Computed values

LDA+SOC predicts that NiAgCu2 (P21/m) (-3% biaxial strain in the (010) plane) (remark: doubtful) has an average DOS within approximately ±0.2 eV of the Fermi level of 0.438 states/eV per atom.

GGA-PBE predicts that rock-salt MnO (Fm-3m) (remark: not the ground state) has a cell volume per atom of 11 Å³/atom. Experiment gives it a volume of 10.97 Å³/atom (diffraction).

SCAN gives CoPt (Pm-3m) a magnetic moment per atom of 1.2 μ_B/atom. Measurements on CoPt (L1_0, P4/mmm) find a saturation moment per atom of 0.95 μB (sample only partially ordered, neutron diffraction).

MACE-MPA-0 (machine-learned potential) gives PtRhCo2 (R-3m) an elastic tensor component C44 of 99.91 GPa, a VRH Poisson's ratio of 0.288, a longitudinal wave speed c_L in a polycrystal of 5.404 km/s, a polycrystalline shear wave velocity of 2.947 km/s and a Debye temperature Θ_D from the average sound velocity of 412.4 K.

r2SCAN meta-GGA gives HfTiN2 (#59) ((001) in-plane biaxial strain of +0.75%) a calculated band gap of 0.0 eV.

GGA-PBEsol predicts that TaTiC2 (P4/mmm) (at 10 GPa) has an average DOS within approximately ±0.2 eV of the Fermi level of 0.285 states/eV per atom and a Fermi velocity averaged over the Fermi surface of 7.135 10⁵ m/s.

GGA-PBE predicts that Hf4CO3 (#47) has an average DOS within approximately ±0.2 eV of the Fermi level of 0.421 states/eV per atom.

HSE06@PBE predicts that YLuAl2O6 (#121) has a calculated lowest direct band-gap energy E_dir of 5.654 eV.